Within PET-OMat-S (machine-learned potential), AsCuRh (P-62m) is found to have a C44 of 4.70 GPa and a VRH Poisson's ratio of 0.451.

Within LDA, AsGa3P2 (P3m1) is found to have a ΔH_f of -0.4 eV/atom.

MgSnZn2O4 (C2/m) was studied in SevenNet-l3i5 (machine-learned potential), where its atomic volume equals 12 Å³/atom.

Hg3In2S6 (P3m1) (+2% uniaxial strain along [11-20]) was studied in vdW-DF2, where its strain energy equals 0.855 meV/atom and its tension-positive uniaxial stress equals 0.482 GPa.

CMoSiW (P3m1) was studied in GGA-PBE, where its electronic DOS in a window of about ±0.2 eV centered on the Fermi energy equals 0.349 states/eV per atom, its mean magnitude of the group velocity on the Fermi surface equals 4.286 10⁵ m/s, its polycrystalline shear modulus in the Voigt-Reuss-Hill approximation equals 159.4 GPa, its E_Hill equals 399.7 GPa, its C11 equals 419.1 GPa and its C12 equals 172.3 GPa.

AlAsGa2N4 (P-4m2) was studied in LDA, where its atomic volume equals 12 Å³/atom.

Within GGA-PBE, Cd8SSe4Te3 (P3m1) (+0.5% biaxial strain in the (0001) plane) is found to have a cell parameter a of 4.495 angstrom, a lattice parameter c of 29.12 angstrom, a density of 5.311 g/cm3, a mean nearest-neighbour distance of 2.710 angstrom, a minimum first-shell coordination distance d_min of Cd of 2.570 angstrom and a maximum first-shell bond length around cadmium of 2.869 angstrom.

Within GFN1-xTB (tight binding), MoNbSe8W2 (Pmm2) is found to have a polycrystalline shear modulus in the Voigt-Reuss-Hill approximation of 28.75 GPa, an E_Hill of 72.52 GPa and a VRH Poisson's ratio of 0.261.

CaHf2O6Pb (Pmm2) was studied in SevenNet-l3i5 (machine-learned potential), where its atomic volume equals 14 Å³/atom.

Within GGA-PBE, molybdenum diphosphide (MoP2) (C2/m) is found to have a ΔH_f of -0.5 eV/atom.

AgLiO6Ta2 (Cmmm) (6 GPa) was studied in GGA-PBE, where its maximum first-shell bond length around silver equals 2.723 angstrom and its relative volume change equals -3.514 %.

Cs2SnGeBr6 (P4/m) was studied in PBE0@PBE, where its calculated band gap E_g equals 1.5 eV. Measurements on Cs2SnGeBr6 (alloy, Pm-3m) find a band gap of 1.9 eV (diffuse reflectance).

Ni3PtSi4 (R3) (uniaxially strained by +0.8% along [0001]) was studied in PET-MAD-S 1.6 (machine-learned potential), where its atomic volume equals 12 Å³/atom.

Within GGA-PBEsol, HfNb2TiO8 (Cmm2) (-3% uniaxial strain along [001]) is found to have a maximum first-shell bond length around hafnium of 2.080 angstrom and a mean transverse strain ε_trans of 1.014 %.

Within GGA-PBE, Co3Li4MnO8 (R-3m) (-3% (0001) biaxial strain) is found to have a cell parameter a of 5.550 angstrom, a lattice parameter c of 14.36 angstrom, a density of 5.038 g/cm3, a mean nearest-neighbour distance of 1.962 angstrom, a minimum first-shell coordination distance d_min of Co of 1.922 angstrom and a maximum first-shell bond length around cobalt of 1.931 angstrom.

O6Si2Ti (C222) (at the lattice parameters of SnSi2O6) was studied in HSE, where its calculated band gap E_g equals 5.8 eV.

Co2PtRh (P3m1) was studied in GGA-PBEsol, where its ΔH_f equals 0.1 eV/atom.

MgSb4Si2Zn (I-4) was studied in GGA-PBEsol (remark: doubtful), where its CBM effective mass equals 0.15 m₀.

NbWO4 (Cmmm) was studied in PET-OMAD-S (machine-learned potential) (remark: without LO-TO splitting), where its maximum zone-center phonon frequency (no LO-TO splitting) equals 706 cm^-1.

La2ScTiO6 (P4/mmm) was studied in GGA-PBEsol, where its electronic DOS in a window of about ±0.2 eV centered on the Fermi energy equals 0.396 states/eV per atom.

Ag2CdMg (Fm-3m) was studied in r²SCAN, where its electronic DOS in a window of about ±0.2 eV centered on the Fermi energy equals 0.253 states/eV per atom, its mean magnitude of the group velocity on the Fermi surface equals 14.29 10⁵ m/s, its polycrystalline shear modulus in the Voigt-Reuss-Hill approximation equals 24.83 GPa, its E_Hill equals 67.62 GPa, its C11 equals 90.00 GPa and its C12 equals 76.92 GPa.

Mg2SSe (P3m1) (+1% uniaxial strain along [0001]) was studied in GW (G₀W₀@PBE), where its calculated direct gap E_g,dir equals 4.370 eV.

Within GGA-PBEsol, scandium orthoaluminate (ScAlO3) (R3c) (+1.6% (0001) biaxial strain) is found to have a cell parameter a of 5.148 angstrom, a lattice parameter c of 13.01 angstrom, a density of 4.003 g/cm3, a mean nearest-neighbour distance of 1.931 angstrom, a minimum first-shell coordination distance d_min of O of 1.895 angstrom and a maximum first-shell bond length around oxygen of 2.202 angstrom. In experiments on unstrained ScAlO3 (perovskite, Pnma), the density is 4.28 g/cm³.

Within GGA-PBEsol, GaAlAs2 (P3m1) is found to have a lowest optical phonon frequency at Γ (imaginary shown as negative) of 60.49 cm^-1.

Bi2Rb (Fd-3m) was studied in GGA-PBEsol, where its ΔH_f equals -0.3 eV/atom.

Within GGA-PBE, a sheet of Sn2Se3S is found to have a cell parameter a of 7.638 angstrom, a mean nearest-neighbour distance of 2.684 angstrom and a thickness d from the bottommost to the topmost atom of 3.221 angstrom.

Within GGA-PBEsol, CNa2SeZn2 (P4mm) (remark: doubtful) is found to have a lattice parameter c of 7.048 angstrom and a maximum first-shell bond length around sodium of 3.047 angstrom.

Within PET-OMat-S (machine-learned potential), corundum-type diindium trisulfide (+3% (11-20) biaxial strain) is found to have an atomic volume of 24 Å³/atom. Experiment gives unstrained In2S3 (R-3c) a volume of 21.83 Å³/atom (diffraction).

InRbS2 (I4/mcm) was studied in MACE-MPA-0 (machine-learned potential), where its atomic volume equals 29 Å³/atom. In the lab, InRbS2 (C2/c) shows a volume of 29.33 Å³/atom (diffraction).

Within PET-OMAD-S+D3(BJ) (machine-learned potential), In3GaSe4 (P3m1) (remark: without LO-TO splitting) is found to have a maximum zone-center phonon frequency (no LO-TO splitting) of 261 cm^-1.

Within MACE-MPA-0 (machine-learned potential), BrKPSc (R3m) (remark: without LO-TO splitting) is found to have a maximum zone-center phonon frequency (no LO-TO splitting) of 279 cm^-1.

Within r²SCAN, CrPO5 (P4/n) is found to have a CBM effective mass of 2.82 m₀.